Computed values

According to DFT (r2SCAN), benitoite-type KMgP3O9 has a Raman shift Δν̃ of the most intense peak of 1188 1/cm, a percentage share of the strongest Raman line in the spectrum's area of 29, an absolute Raman scattering efficiency of the strongest line of 37 ×10⁻⁹ per cm per sr, a combined scattering efficiency of all Raman-active modes of 130 ×10⁻⁹ per cm per sr and an average high-frequency dielectric constant ε_∞ of 2.34.
Measurements on Sr3Ti2O7 (I4/mmm) find an electronic permittivity of 4.7 (powder, infrared reflectivity fit). According to DFT (r2SCAN), n = 2 Ruddlesden–Popper Sr3Ti2O7 has a Raman shift Δν̃ of the most intense peak of 627 1/cm, a percentage share of the strongest Raman line in the spectrum's area of 40, an absolute Raman scattering efficiency of the strongest line of 180 ×10⁻⁹ per cm per sr, a combined scattering efficiency of all Raman-active modes of 450 ×10⁻⁹ per cm per sr and an average high-frequency dielectric constant ε_∞ of 4.91.
At the r2SCAN+rVV10 and r2SCAN level, Ga2Te5 in Cc shows a Raman shift Δν̃ of the most intense peak of 116 1/cm, a percentage share of the strongest Raman line in the spectrum's area of 26, an absolute Raman scattering efficiency of the strongest line of 44000 ×10⁻⁹ per cm per sr, a combined scattering efficiency of all Raman-active modes of 170000 ×10⁻⁹ per cm per sr and an average high-frequency dielectric constant ε_∞ of 13.03.
According to DFT (r2SCAN), C15 NbCo2 has a Raman shift Δν̃ of the most intense peak of 169 1/cm.
At the r2SCAN+rVV10 and r2SCAN level, KAs in #19 shows a Raman shift Δν̃ of the most intense peak of 122 1/cm, a percentage share of the strongest Raman line in the spectrum's area of 13, an absolute Raman scattering efficiency of the strongest line of 340 ×10⁻⁹ per cm per sr, a combined scattering efficiency of all Raman-active modes of 2700 ×10⁻⁹ per cm per sr and an average high-frequency dielectric constant ε_∞ of 6.52.
According to DFT (r2SCAN), Ba3V2O8 in #166 has a Raman shift Δν̃ of the most intense peak of 328 1/cm, a percentage share of the strongest Raman line in the spectrum's area of 44, an absolute Raman scattering efficiency of the strongest line of 300 ×10⁻⁹ per cm per sr, a combined scattering efficiency of all Raman-active modes of 670 ×10⁻⁹ per cm per sr and an average high-frequency dielectric constant ε_∞ of 3.68.
At the r2SCAN+rVV10 and r2SCAN level, KPrSiS4 in #4 shows a Raman shift Δν̃ of the most intense peak of 406 1/cm, a percentage share of the strongest Raman line in the spectrum's area of 28, an absolute Raman scattering efficiency of the strongest line of 300 ×10⁻⁹ per cm per sr, a combined scattering efficiency of all Raman-active modes of 1000 ×10⁻⁹ per cm per sr and an average high-frequency dielectric constant ε_∞ of 4.41.
At the DFT (r2SCAN) level, Sr5Zr3F22 in #18 shows a Raman shift Δν̃ of the most intense peak of 532 1/cm, a percentage share of the strongest Raman line in the spectrum's area of 35, an absolute Raman scattering efficiency of the strongest line of 23 ×10⁻⁹ per cm per sr, a combined scattering efficiency of all Raman-active modes of 68 ×10⁻⁹ per cm per sr and an average high-frequency dielectric constant ε_∞ of 2.42.
In the lab, PbZrO3 (Pbam) shows an electronic permittivity of 4.8. According to DFT (r2SCAN), PbZrO3 in #32 has a Raman shift Δν̃ of the most intense peak of 182 1/cm, a percentage share of the strongest Raman line in the spectrum's area of 16, an absolute Raman scattering efficiency of the strongest line of 220 ×10⁻⁹ per cm per sr, a combined scattering efficiency of all Raman-active modes of 1400 ×10⁻⁹ per cm per sr and an average high-frequency dielectric constant ε_∞ of 5.45.
At the DFT (r2SCAN) level, Cu3MgScSe4 in #215 shows a Raman shift Δν̃ of the most intense peak of 141 1/cm, a percentage share of the strongest Raman line in the spectrum's area of 32, an absolute Raman scattering efficiency of the strongest line of 570 ×10⁻⁹ per cm per sr, a combined scattering efficiency of all Raman-active modes of 1800 ×10⁻⁹ per cm per sr and an average high-frequency dielectric constant ε_∞ of 6.69.
At the DFT (r2SCAN) level, YAgS2 in P3m1 shows a Raman shift Δν̃ of the most intense peak of 53 1/cm, a percentage share of the strongest Raman line in the spectrum's area of 68, an absolute Raman scattering efficiency of the strongest line of 2300 ×10⁻⁹ per cm per sr, a combined scattering efficiency of all Raman-active modes of 3300 ×10⁻⁹ per cm per sr and an average high-frequency dielectric constant ε_∞ of 6.20.
At the DFT (r2SCAN) level, BaAu2O4 in #88 shows a Raman shift Δν̃ of the most intense peak of 482 1/cm, a percentage share of the strongest Raman line in the spectrum's area of 57, an absolute Raman scattering efficiency of the strongest line of 740 ×10⁻⁹ per cm per sr, a combined scattering efficiency of all Raman-active modes of 1300 ×10⁻⁹ per cm per sr and an average high-frequency dielectric constant ε_∞ of 5.84.